cubic spinel CdIn2O4, ε_biax = +2% in the (110) plane; PBEsol (remark: doubtful); static permittivity 11.9
α-TeO2 (space group P41212); r2SCAN; static permittivity 21.2 [experiment: static permittivity 23.4 (single crystal, 298 K)]
ScAl3N4 (space group R3m), +1.5% biaxial strain in the (0001) plane, other dimensions held; r2SCAN; static permittivity 9.8 [experiment: Sc0.25Al0.75N (alloy, wurtzite, P63mc): static permittivity 22 (film, along c, 300 K, capacitance-voltage)]
La1 S2 (space group C2/m); r2SCAN; static permittivity 15.1
F6 Mg1 Ra2 (space group I4/mmm), in the unit cell of Ba2MgF6; r2SCAN; static permittivity 9.0
H2 Rb1 Si1 (space group C2); PBEsol; static permittivity 5.9
Cu3 S3 Se1 V1 (space group R3m), uniaxial ε_[11-20] = +1.5%, ε_⊥ = 0; PBEsol; static permittivity 8.2
Mg1 Se1 Te4 Zn4 (space group Imm2), uniaxial ε_[001] = +2.4%, ε_⊥ = 0; PBEsol (remark: doubtful); static permittivity 11.1
CdIn2SnO6 (space group R3), +1.5% uniaxial strain along [1-100]; PBEsol (remark: doubtful); static permittivity 13.5
RbLiTe (space group P4/nmm); PBEsol; static permittivity 8.4
Zn2Sn3O8 (space group C2/m); r2SCAN+D3(BJ); static permittivity 11.4
Br6 Ge1 Pb1 Tl2 (space group R3); PBEsol; static permittivity 47.6